Simulation summary

Calculations on MgGeP₂ (Pna2₁, #33) with vdW-DF-cx yield a formation energy of -0.3 eV/atom.
With HSE06@PBE, we obtain for ordered Ga₀.₅Al₀.₅N (P3m1, #156) (+1% (0001) biaxial strain, out-of-plane dimension fixed) a computed min. direct gap of 4.055 eV.
With GGA-PBE, we obtain for YLiSi (P-62m) (remark: doubtful) a density of states within about 0.2 eV of the Fermi energy of 0.101 states/eV per atom.
Calculations on ordered Ge₁.₅Si₁.₅N₄ (R3, #146) with PET-MAD-S 1.6 (machine-learned potential) (remark: without LO-TO splitting) yield a top zone-centre optical mode of 918 cm⁻¹.
With SCAN, we obtain for Mo a density of states at the Fermi level of 0.534 states/eV per atom, a mean Fermi speed of 8.528 10⁵ m/s, an arithmetic mean of the Voigt and Reuss shear moduli of 130.0 GPa, a Young's modulus E in the Hill approximation of 336.4 GPa, an elastic stiffness coefficient c11 of 496.0 GPa and an elastic stiffness coefficient c12 of 159.7 GPa. When Mo (Im-3m) is measured, the shear modulus is 117 GPa (297 K), the Young's modulus is 331 GPa (wire filament), the C11 is 465 GPa (body-centered cubic, quoted earlier experiment) and the C12 is 179 GPa (single crystal).
With PET-MAD-S 1.6 (machine-learned potential), we obtain for V (Im-3m) a bulk modulus of 122 GPa. Measurements on V (Im-3m) find a bulk modulus of 160 GPa (bcc).
With SevenNet-l3i5 (machine-learned potential), we obtain for ordered CdS₀.₈Se₀.₂ (R3m, #160) ((10-10)-plane biaxial strain: -1.6%) a strain-induced change in total energy of 2.970 meV per atom and a half-trace of the in-plane stress tensor (compression negative) of -1.098 GPa.
With LDA, we obtain for TaVSe₅ (I4mm, #107) (3 GPa) a density of states within about 0.2 eV of the Fermi energy of 0.606 states/eV per atom.
With PET-MAD-S 1.6 (machine-learned potential), we obtain for TlPbClI2 (P4/mmm) (at 3 GPa) a mean atomic volume of 39 Å³/atom.
Calculations on AlSbO₄ (P3₁21, #152) ((0001)-plane biaxial strain: -1.5%) with GGA-PBE yield a strain-induced change in total energy of 1.168 meV per atom and a half-trace of the in-plane stress tensor (compression negative) of -0.671 GPa.
With GW (G0W0@PBE), we obtain for HfZrGeO₆ (P3m1, #156) a computed min. direct gap of 3.366 eV.
Calculations on purple plague (Al2Au) (Fm-3m) with GGA-PBEsol yield a density of 7.672 g/cc, a mean nearest-neighbour (NN) spacing of 2.603 Å, a lattice constant a of 6.011 Å and a mean bond length between the Au site and its 8 nearest neighbours of 2.603 Å. Experimentally, Al2Au (Fm-3m) has a density of 7.71 g/cm³ (fcc, X-ray density from lattice constant) and a = 6 Å (face-centred cubic).
With GGA-PBEsol, we obtain for Al4AsP3 (P-43m) (+0.75% biaxial strain in the (111) plane) a lattice constant a of 5.547 Å, a density of 2.683 g/cc, a mean nearest-neighbour (NN) spacing of 2.389 Å, a shortest As–neighbor distance in the first coordination shell of 2.436 Å, a longest As–X distance (X = first-shell neighbor) of 2.445 Å and a strain component in the direction normal to (111) of -0.419 %.
Calculations on AlYO₃ (P3m1, #156) with SevenNet-l3i5 (machine-learned potential) (remark: doubtful: the cell is unstable against strain in DFT) yield an elastic stiffness coefficient c44 of 39.61 GPa, a Poisson's ratio from the Hill-averaged bulk and shear moduli of 0.292, a polycrystalline longitudinal sound velocity of 5.655 km s⁻¹, a polycrystalline shear wave velocity of 3.064 km s⁻¹ and a Debye temperature derived from elastic moduli of 437.3 K. Experiment gives AlYO3 (Pnma) a longitudinal speed of sound of 8.127 km/s (isotropic value from measured K). Experiment gives AlYO3 (perovskite structure, Pnma) a transverse speed of sound of 4.57 km/s (polycrystal).
With MACE-MPA-0 (machine-learned potential), we obtain for LuYAu2Bi4 (P4mm) a mean atomic volume of 27 Å³/atom.
With vdW-DF-cx, we obtain for WMo₂TiSe₈ (P-6m2, #187) a density of states within about 0.4 eV of the Fermi energy of 0.187 states/eV per atom.